DFT results

YScCu (space group Pnma) | DFT (r2SCAN) | K0: 67 GPa
Ca₄Bi₃ (space group I4̄3d) | r2SCAN+rVV10 | K0: 39 GPa
YPdAg (space group Cmcm) | DFT (r2SCAN) | K0: 96 GPa
Zr₄AlC₂P (space group P6̄m2) | DFT (r2SCAN) | K0: 147 GPa
Ni2PdSn4 (space group R-3m) | DFT (r2SCAN) | K0: 111 GPa
BaCaSn₃ (space group Cmce) | DFT (r2SCAN) | K0: 34 GPa
BaMn₃(P₂O₇)₂ (space group P2₁/c) | r2SCAN+U | K0: 85 GPa
Y₄RhGa (space group C2/c) | DFT (r2SCAN) | K0: 53 GPa
Sc₄SnBiN (space group Cmcm) | DFT (r2SCAN) | K0: 86 GPa
orthorhombic Ru₂Si₃ | DFT (r2SCAN) | K0: 217 GPa
SrPdIn (space group P6̄2m) | DFT (r2SCAN) | K0: 58 GPa
Li₃Zn₂Sn₄ (space group P6₃/mmc) | DFT (r2SCAN) | K0: 46 GPa
grossite (CaAl₄O₇) | DFT (r2SCAN) | K0: 123 GPa [experiment: bulk modulus 123 GPa (single crystal, high-pressure synchrotron single-crystal X-ray diffraction)]
RbK₂TlBr₄ (space group P2/m) | r2SCAN+rVV10 | K0: 18 GPa
Y5Al3C4 (space group P4/mbm) | DFT (r2SCAN) | K0: 108 GPa
LaNi3In6 (space group Pmmn) | DFT (r2SCAN) | K0: 85 GPa
C₁₂H₆N₄O₂Zn (space group Pc) | r2SCAN+rVV10 | K0: 25 GPa
CaCl₂ (space group Pbca) | DFT (r2SCAN) | K0: 36 GPa
LiPO₃ (space group P2₁/c) | DFT (r2SCAN) | K0: 35 GPa [experiment: LiPO3 (amorphous): bulk modulus 35.1 GPa (293 K)]
Nb3MoSeS7 (space group R3m) | r2SCAN+rVV10 | K0: 53 GPa
CmO₂ (space group Fm3̄m) | DFT (r2SCAN) | K0: 166 GPa
BaRhIrSi₂ (space group I4̄m2) | DFT (r2SCAN) | K0: 80 GPa
Ca₃Ni₂Si₄ (space group C2/m) | DFT (r2SCAN) | K0: 74 GPa
YCu₂ScO₄ (space group P3̄m1) | DFT (r2SCAN) | K0: 136 GPa
ZrCrB2 (space group Amm2) | DFT (r2SCAN) | K0: 219 GPa
HfTaAl₆ (space group P4/mmm) | DFT (r2SCAN) | K0: 128 GPa
Cu3Al (space group P4/mmm) | DFT (r2SCAN) | K0: 152 GPa
CsRb₃Ag₂Sb₂ (space group Pm) | r2SCAN+rVV10 | K0: 18 GPa
Tb2Re3Si5 (space group P4/mnc) | DFT (r2SCAN) | K0: 175 GPa
MnPF (space group P-1) | DFT (r2SCAN) | K0: 59 GPa
Ta4VRu3 (space group Pmmm) | DFT (r2SCAN) | K0: 258 GPa
AgCu₂F₆ (space group C2/m) | DFT (r2SCAN) | K0: 69 GPa